DFT results

With DFT-r2SCAN, we obtain for CsCl-type ruthenium aluminide an elastic stiffness c44 of 136.2 GPa, an unscreened plasma energy averaged over polarisation directions of 8.038 eV, an orientation-averaged ρλ product of 5.542 10⁻¹⁶ Ω m², a ν (Hill average) of 0.273, a longitudinal wave velocity of the polycrystalline aggregate of 6.883 km s⁻¹ and a S-wave velocity of the polycrystalline material of 3.846 km s⁻¹. As measured, it has a Poisson's ratio of 0.28 (polycrystal, experimental column of Table 8). Calculations on Al2TaW (space group P4/mmm) with DFT-r2SCAN (remark: doubtful: the cell is unstable against strain in DFT) yield an elastic stiffness c11 of 400.6 GPa, an elastic stiffness c12 of 42.60 GPa, an elastic stiffness c13 of 131.8 GPa, an elastic stiffness c33 of 260.0 GPa and an elastic stiffness c44 of 113.3 GPa. With DFT-PBEsol, we obtain for AlB2-type magnesium diboride (space group P6/mmm) a volume of 9.5 Å^3/atom. In the lab, it shows a volume of 9.68 Å³/atom (diffraction). Calculations on GaScYN3 (space group P3m1) with DFT (LDA) yield a calculated min. direct gap of 1.695 eV. Calculations on MoNi (space group Pm-3m) with DFT-r2SCAN (remark: doubtful) yield an average vF of 3.369 10⁵ m/s. Calculations on Sr4Te3Se (space group Pm-3m) with PET-OMAD-S (machine-learned potential) yield a S-wave velocity of the polycrystalline material of 2.141 km s⁻¹ and a Debye temperature from elastic constants of 217.6 K. With PET-OMAD-S (machine-learned potential), we obtain for Na4I3Cl (space group Pm-3m) a Debye temperature from elastic constants of 178.1 K. With SevenNet-l3i5 (machine-learned potential), we obtain for MoSi2-type Al2Os ((110) biaxial strain, ε = +1%) a strain energy per atom of 2.511 meV/atom and an average in-plane stress (tensile positive) of 2.792 GPa.